1. tetragonal NiPt2Pd (P4/mmm, No. 123): r2SCAN near-Fermi-level density of states (DOS, window half-width ≈ 0.2 eV) 0.762 states/eV per atom, avg. Fermi velocity v_F 4.971 10⁵ m/s, spin polarization around the Fermi energy -37.75 %, largest atomic spin magnetic moment 1.090 Bohr magnetons
2. tetragonal Hg2SiS4 (I-42m, No. 121): PBEsol electron effective mass m* 0.19 m₀
3. Sb2S3 (P21/c), +1.6% biaxial strain in the (010) plane, other dimensions held: r²SCAN+D3(BJ) (remark: without LO-TO splitting) highest Γ-point phonon frequency 351 cm-1
4. rhombohedral NaAlS2 (R-3m, No. 166): PBEsol mean long-wavelength refractive index 2.308, extraordinary minus ordinary refractive index -0.253
5. tetragonal CdSiN2 (I-42d, No. 122), +2.4% (001) biaxial strain: HSE06 calculated VBM–CBM gap 2.9 eV
6. antimonselite (antimony triselenide): r²SCAN+D3(BJ) ΔE_f -0.3 eV/atom [measured: formation enthalpy = -127.7 kJ/mol (298 K)]
7. trigonal ZrSn2S3Se3 (P3m1, No. 156), +1.5% uniaxial strain parallel to [11-20]: LDA calculated VBM–CBM gap 0.4 eV
8. tetragonal IrPtSn4 (P4/mmm, No. 123), -0.8% (001) biaxial strain: r2SCAN lowest zone-center optical phonon frequency (negative if imaginary) 87.30 cm-1
9. B2 NiMn: MACE-MPA-0 (machine-learned potential) (remark: without LO-TO splitting) highest Γ-point phonon frequency 222 cm-1
10. hexagonal CaCdAsH (P63mc, No. 186), in the CaCdPH lattice: B3PW91 calculated lowest direct band-gap energy E_dir 2.712 eV
11. In2Al4N3As3 (P3m1): PBEsol single-crystal elastic constant C33 185.0 GPa, single-crystal elastic constant C44 33.10 GPa, Poisson's ratio (Hill) 0.331, empirically predicted hardness H_V 5.475 GPa, polycrystalline P-wave velocity 5.541 km/s, shear sound speed (polycrystalline) 2.783 km/s
12. cubic TiNiCuAl (F-43m, No. 216), -0.5% (001) biaxial strain: HSE06 V/N 13 Å^3/atom
13. Ti4AuZn (P4/mmm): PET-OMat-S (machine-learned potential) (remark: without LO-TO splitting) highest Γ-point phonon frequency 293 cm-1
14. monoclinic GaAl3PAs3 (Pm, No. 6): LDA V/N 22 Å^3/atom
15. trigonal Li2NaTa3O9 (P-3m1, No. 164): HISS+SOC electron effective mass m* 0.44 m₀
16. orthorhombic Sr2Al3 (Fdd2, No. 43): r2SCAN V/N 28 Å^3/atom
17. cubic RuPdSi (F-43m, No. 216): r2SCAN mass per unit volume 8.789 g/cc, nearest-neighbor distance averaged over all atoms 2.436 Å, lattice parameter along the a axis 5.626 Å, mean Ru-site bond distance (CN = 4) 2.436 Å
18. orthorhombic La2Ni2Al (Immm, No. 71): SevenNet-l3i5 (machine-learned potential) V/N 21 Å^3/atom
19. trigonal B4P2AsSb (P3m1, No. 156): PBEsol lowest zone-center optical phonon frequency (negative if imaginary) 95.52 cm-1
20. Heusler FeCo2Ge (Fm-3m, No. 225), -1.2% uniaxial strain parallel to [110]: r²SCAN+SOC calculated VBM–CBM gap 0.0 eV
21. orthorhombic gallium monochloride (Cmcm, No. 63), -0.8% uniaxial strain parallel to [001]: optB88-vdW lowest zone-center optical phonon frequency (negative if imaginary) 40.27 cm-1
22. triclinic CsTaOI3Br (P1, No. 1): HSE06+D3(BJ) ΔE_f -1.7 eV/atom
23. cubic TiPtSi (F-43m, No. 216), 12 GPa: TM V/N 16 Å^3/atom
24. Ba3In2O6 (I4/mmm), +2% biaxial strain in the (110) plane: r2SCAN lattice parameter along the a axis 4.221 Å, lattice parameter c 22.09 Å, mass per unit volume 6.229 g/cc, nearest-neighbor distance averaged over all atoms 2.276 Å, minimum first-shell distance around In 2.094 Å, maximum first-shell bond length around indium 2.150 Å [measured: unstrained Ba3In2O6 (I4/mmm): a = 4.192, c = 21.689 Å (diffraction)]
25. hexagonal TaVB4 (P6/mmm, No. 191), 2/2 superlattice: PBEsol calculated VBM–CBM gap 0.0 eV
26. KIrSe2 (P-3m1): PBEsol hole effective mass m_h* harmonically averaged over directions 0.900 m₀, Voigt–Reuss–Hill shear modulus 34.50 GPa, aggregate Young's modulus Y (VRH) 87.62 GPa, single-crystal elastic constant C11 134.9 GPa, single-crystal elastic constant C12 47.73 GPa
27. In3Ga2Al2P7 (I-4m2): PET-MAD-S 1.6+D3(BJ) (machine-learned potential) incompressibility 75 GPa
28. tetragonal NbRh (P4/mmm, No. 123): PBEsol+DMFT largest paramagnetic-state d-shell local moment at long times 0.097 Bohr magnetons, largest instantaneous d-shell magnetic moment 1.729 Bohr magnetons, quasiparticle mass renormalisation 1.123
29. trigonal Pb3Mg3Se5Te (P3m1, No. 156): LDA hole effective mass m_h* harmonically averaged over directions 1.171 m₀
30. trigonal CsK2Cl3 (P-3m1, No. 164), in the CsK2Br3 lattice: PET-MAD-S 1.6+D3(BJ) (machine-learned potential) lowest zone-center optical phonon frequency (negative if imaginary) 44.74 cm-1
31. tetragonal Sr3PtO4 (I4/mmm, No. 139): SOGGA11 V/N 17 Å^3/atom
32. hexagonal yttrium antimonide (P63/mmc, No. 194): PBEsol lowest zone-center optical phonon frequency (negative if imaginary) 124.7 cm-1